hexagonal vanadium disilicide by PBE+D3 -> E_f -0.61 eV/atom [expt.: formation enthalpy = -112.4 kJ/mol (powder, high-temperature calorimetry)]
GdFe3(BO3)4 (R32) by vdW-DF-cx -> E_f -2.17 eV/atom
NaCaB₅O₆(OH)₆·5H₂O (P1̄, #2) by r2SCANh -> E_f -1.75 eV/atom
L21 AlNi₂Ta by r2SCANh -> E_f -0.49 eV/atom
dipotassium magnesium dicarbonate (R3̄m, #166) by BLYP -> E_f -1.94 eV/atom
barium copper sulfide fluoride (P4/nmm, #129) by HSE06+D3 -> E_f -2.31 eV/atom
CsOH (Cmc21) by BLYP -> E_f -1.30 eV/atom [expt.: CsOH (Cmcm): formation enthalpy = -416.2 kJ/mol (298.15 K)]
Mg₃N₄SiSr (I4₁/a, #88) by DFT (r2SCAN) -> E_f -1.19 eV/atom
ilmenite nickel titanium oxide (R3̄, #148) by LAK -> E_f -2.61 eV/atom [expt.: formation enthalpy = -1202.4 kJ/mol (298 K)]
spinel ZnCr2S4 (Fd-3m) by rVV10 -> E_f -0.81 eV/atom
cadmium monoantimonide (Pbca, #61) by r2SCAN+D3 -> E_f -0.09 eV/atom [expt.: formation enthalpy = -0.0781 eV/atom (298 K)]
Cs₂Hg₆S₇ (P4₂nm, #102) by RPBE -> E_f -0.28 eV/atom
Ca₃Cr₂O₁₂Si₃ garnet by SCAN -> E_f -3.14 eV/atom [expt.: formation enthalpy = -6034.6 kJ/mol, or -3.1272 eV/atom (uvarovite, 298 K)]
Ba2TiO4 (P21/c) by PET-OMATPES (a learned potential that was trained on r2SCAN), at its own relaxed structure and not DFT's -> E_f -3.30 eV/atom [expt.: formation enthalpy = -2233.4 kJ/mol (monoclinic, 298 K)]
strontium tetraborate (Pmn2₁, #31) by LAK -> E_f -2.76 eV/atom [expt.: formation enthalpy = -3332.6 kJ/mol (orthorhombic, 298 K)]
B2 GaRu by DFT (r2SCAN) -> E_f -0.33 eV/atom [expt.: formation enthalpy = -70.8 kJ/mol (powder, high-temperature direct synthesis calorimetry)]
Mg10Si3O14(OH)4 (Pnn2) by vdW-DF-cx -> E_f -2.59 eV/atom [expt.: Mg10Si3O14(OH)4 (superhydrous B, Pnnm): formation enthalpy = -2.762 eV/atom (298 K, drop-solution calorimetry)]
L12 Pt₃Y by MS2 -> E_f -0.96 eV/atom [expt.: formation enthalpy = -347.6 kJ/mol (direct synthesis calorimetry)]
tetragonal pentavanadium trisilicide by DFT (r2SCAN) -> E_f -0.62 eV/atom [expt.: formation enthalpy = -94 kcal/mol (298 K)]
Heusler Co₂MnSi by OFR2 -> E_f -0.49 eV/atom [expt.: formation enthalpy = -169 kJ/mol (at 298 K, by direct synthesis calorimetry)]
monazite-type lanthanum orthovanadate by DFT-PBEsol -> E_f -3.08 eV/atom
zhangpeishanite (barium fluoride chloride) by r2SCAN0 -> E_f -3.72 eV/atom
Cu12Sb4S13 (I-43m) by optB88-vdW -> E_f -0.28 eV/atom [expt.: formation enthalpy = -929.8 kJ/mol, or -0.3323 eV/atom (powder, 298 K, EMF with a Cu+ solid electrolyte)]
InRbS₂ (C2/c, #15) by r2SCAN+rVV10 -> E_f -1.18 eV/atom